First-principles data

crystal	symmetry	functional	volume per atom [Å³ per atom]	experiment
Ru2MnMo2Ta	I4/mmm, no. 139	PBEsol	14.3	-
MoW4Al	C2/m	EAM (force field)	16.2	-
lead telluride (PbTe)	P63/mmc, no. 194	PET-OMAD-S (machine-learned potential)	34.0	PbTe (Fm-3m): volume = 29.18 Å³/atom (diffraction)
Cu2In2Te3S	C2	PET-OMat-S (machine-learned potential)	28.5	-
BiBa2RbO5	Immm, no. 71	r2SCAN+D4	18.9	-
ordered Hf0.5Zr1.5Ni3	Cm, no. 8	PBEsol	14.8	-
Cr2Nb2V3	C2/m, no. 12	PBEsol	13.7	-
SiSbS3	R-3, no. 148	r2SCAN+D3(BJ)	23.2	-
W2VSi6	Immm, no. 71	PBEsol	13.2	-
MgTeO4	P2/c, no. 13	PBEsol	11.1	-
TaS2H	R3m	LDA	14.3	-
MnSc2MgO6	R-3, no. 148	HSE06	10.5	-
CuNa5As2	C2/m, no. 12	PBEsol	22.4	-
V2Ta2CN3	P3m1, no. 156	PET-OMat-S (machine-learned potential)	12.3	-
ordered Mo2As2.5P0.5	Cm, no. 8	PET-OMat-S (machine-learned potential)	17.2	-
GaAgMgBa	R3m, no. 160	PET-OMAD-S (machine-learned potential)	27.6	-